Li$_{2}$TlPO$_{4}$ in I$\bar{4}$2m, #121, -1% uniaxial strain along [100] by DSH → calculated band gap 5.70 eV
TaAl$_{2}$W$_{3}$ in P4/mmm, #123 by RPA@r2SCAN → formation energy 0.11 eV per atom
MgCdGe$_{2}$As$_{4}$ in I$\bar{4}$, #82 by PET-OMat-S (machine-learned potential) → formation energy -0.17 eV per atom
ZnZr$_{6}$Sn in P$\bar{6}$m2, #187 by MS-B86bl → formation energy -0.28 eV per atom
Ti$_{6}$N in P$\bar{3}$1m, #162, +1.5% biaxial strain in the (0001) plane by HSE06 (remark: without LO-TO splitting) → highest zone-center phonon 547 cm⁻¹
BiVO4 in Pbcn by RS-DDH+SOC → calculated smallest direct gap 3.706 eV
Al$_{4}$Si$_{3}$GeP$_{4}$ in Cm, #8 by r2SCAN → mean distance from Si to its 4 nearest neighbours 2.381 Å, mean distance from Ge to its 4 nearest neighbours 2.384 Å
Al$_{5}$P$_{3}$Sb$_{2}$ in I$\bar{4}$m2, #119 by PBEsol (remark: doubtful) → hole mass (harmonic mean over directions) 0.289 m_e
PdGa2 in Fm-3m by PBEsol → lowest optical phonon at the zone centre (negative if imaginary) 159.9 cm⁻¹
ScInN$_{2}$ in Pmn2$_{1}$, #31 by PBEsol on HSE06 bands + SOC → electron mobility at 300 K (mean over directions) 529.3 cm²/(V s), hole mobility at 300 K (mean over directions) 24.82 cm²/(V s)
MgSiO3 in R3c, at 1.5 GPa by PET-OMat-S (machine-learned potential) → volume 8.6 Å³ per atom; vs lab value: MgSiO3 (Pbca) at ambient pressure: volume 10.41 Å³/atom (diffraction)
CsBiF4 in P4/mmm by LDA → elastic constant C33 121.6 GPa, elastic constant C44 21.18 GPa, Poisson's ratio (Hill average) 0.330, longitudinal speed of sound in a polycrystal 4.100 km/s, transverse speed of sound in a polycrystal 2.065 km/s, elastic Debye temperature 264.0 K